Computed values

At the PW91 level, rutile-type O2W shows an electronic density of states near the Fermi level (within about 0.2 eV) of 0.250 states/eV per atom.
At the revPBE level, L21 Co2GeMn shows an electronic density of states near the Fermi level (within about 0.2 eV) of 0.312 states/eV per atom, an average electron speed at the Fermi level of 5.178 10⁵ m/s, a spin polarisation near the Fermi level of 98.42 % and a largest local magnetic moment (spin contribution) of 2.966 μB. Experimentally, it has an ordered moment of 3.25 μB (for Mn, XMCD).
At the GFN1-xTB (tight binding) level, Ti2SeS (Pmm2) (+3.6% biaxial strain in the (010) plane) shows an electronic density of states near the Fermi level (within about 0.2 eV) of 3.249 states/eV per atom, an average electron speed at the Fermi level of 0.378 10⁵ m/s and a mean in-plane stress (negative in compression) of 4.820 GPa.
At the DFT (PBE) level, trigonal CdPdPtSb (No. 156) shows an electronic density of states near the Fermi level (within about 0.2 eV) of 0.456 states/eV per atom and an average electron speed at the Fermi level of 7.926 10⁵ m/s.
According to AM05, tetragonal MoRu2Ti (No. 123) has an electronic density of states near the Fermi level (within about 0.2 eV) of 0.744 states/eV per atom and an average electron speed at the Fermi level of 4.404 10⁵ m/s.
At the DFT (PBE) level, rhombohedral CoCuIn2Li4 (No. 160) shows an electronic density of states near the Fermi level (within about 0.2 eV) of 0.557 states/eV per atom, a spin polarisation near the Fermi level of -30.83 % and a largest local magnetic moment (spin contribution) of 0.588 μB.
At the DFT (PBEsol) level, orthorhombic Cr3Mo (No. 65) ([010] axis strained by +3%, remaining dimensions unchanged) shows an electronic density of states near the Fermi level (within about 0.2 eV) of 0.792 states/eV per atom, an average electron speed at the Fermi level of 4.593 10⁵ m/s, a strain-induced change in total energy of 14.50 meV per atom and a uniaxial stress σ (positive in tension) of 12.22 GPa.
According to AM05, trigonal AlCCrTa (No. 164) (15 GPa) has an electronic density of states near the Fermi level (within about 0.2 eV) of 0.384 states/eV per atom.
At the DFT (PBEsol) level, orthorhombic CoIrNiTi (No. 47) shows an electronic density of states near the Fermi level (within about 0.2 eV) of 0.857 states/eV per atom, an average electron speed at the Fermi level of 2.954 10⁵ m/s, a spin polarisation near the Fermi level of -2.14 % and a largest local magnetic moment (spin contribution) of 0.727 μB.
At the DFT (PBE) level, trigonal CGe3 (No. 156) shows an electronic density of states near the Fermi level (within about 0.2 eV) of 0.142 states/eV per atom.
At the DFT-LDA level, B2 RuTi shows an electronic density of states near the Fermi level (within about 0.2 eV) of 0.278 states/eV per atom and an average electron speed at the Fermi level of 6.370 10⁵ m/s.
According to DFT (PBEsol), rock-salt InN (under biaxial strain of +1.5% in the (001) plane) (remark: doubtful) has an electronic density of states near the Fermi level (within about 0.2 eV) of 0.029 states/eV per atom.